DFT results

GGA-PBEsol run on ScBr2 (space group Fm-3m) finished: computed band gap Eg = 0.00 eV
GW (G0W0 from PBE) run on In2AlAs2Sb (space group Imm2), -1% uniaxial strain along [001] finished: computed band gap Eg = 0.79 eV
HSE06+D3(BJ) run on CdZnSn2O6 (space group R3) finished: computed band gap Eg = 2.76 eV
WC run on R-phase BiFeO3, at p = 6 GPa finished: computed band gap Eg = 0.86 eV
vdW-DF2 run on InGa4Sb5 (space group R3m) finished: computed band gap Eg = 0.00 eV
PBEsol+D3(BJ) run on 4H-ZnSe (space group P63mc) finished: computed band gap Eg = 1.08 eV; vs measured: ZnSe (F-43m): band gap = 2.67 eV (300 K, direct)
HSE06@PBE run on ZrSi2O6 (space group C222), at 6 GPa finished: computed band gap Eg = 6.80 eV
PBE0@PBE run on CsRbSnCl6 (space group F-43m) finished: computed band gap Eg = 4.67 eV
GGA-PBEsol run on TaNb2N3 (space group P-6m2), +0.75% isotropic strain within the (0001) plane finished: computed band gap Eg = 0.00 eV
r²SCAN run on Ge5Si3 (space group Pmm2), -0.75% uniaxial strain parallel to [100] (remark: doubtful: the k-points may have missed a band edge, or a crossing of bands) finished: computed band gap Eg = 0.71 eV
DFT-LDA run on Ag3Cu3Sn2 (space group P-6m2) finished: computed band gap Eg = 0.00 eV
GGA-PBE run on Zr2TiC3 (space group I4/mmm) finished: computed band gap Eg = 0.00 eV
RPBE+D3 run on CeZn5 (space group P6/mmm) finished: computed band gap Eg = 0.00 eV
HSE06@PBE run on Al2SeS (space group P-6m2) finished: computed band gap Eg = 1.99 eV
PBE+D3 run on AlGa3O6 (space group R3), +1.6% isotropic strain within the (10-10) plane finished: computed band gap Eg = 3.04 eV; vs measured: Al0.5Ga1.5O3 (alloy, monoclinic beta, C2/m): band gap = 5.15 eV (film, XPS energy loss onset)
HSE06@PBE run on Cd3SSe2 (space group P3m1) finished: computed band gap Eg = 1.34 eV
GGA-PBEsol run on Ga5AlN6 (space group P3m1) finished: computed band gap Eg = 2.14 eV
GGA-PBE run on InAlPAs (space group Pmm2), -2% uniaxial strain parallel to [100] finished: computed band gap Eg = 1.01 eV
GGA-PBE run on TiFe3B4 (space group Pm) finished: computed band gap Eg = 0.00 eV
GGA-PBEsol run on CuSn5O6, two-dimensional (2D) nanosheet finished: computed band gap Eg = 0.00 eV
vdW-DF2 run on Ta2O5 (space group I4/mmm) finished: computed band gap Eg = 1.61 eV; vs measured: Ta2O5 (phase not stated): band gap = 4.2 eV (300 K)
r²SCAN+D3(BJ)-ATM run on In5ScN6 (space group P31m) finished: computed band gap Eg = 1.01 eV
HSE06@PBE run on K3Sb (space group P6_3/mmc), +1% isotropic strain within the (0001) plane finished: computed band gap Eg = 0.96 eV; vs measured: K3Sb (hexagonal, Na3As type, P63/mmc): band gap = 1.1 eV (n-type)
GGA-PBE run on Sr4CuCoN4 (space group C2/m) (remark: doubtful: the gap is so narrow that the bands may be crossed or inverted) finished: computed band gap Eg = 0.09 eV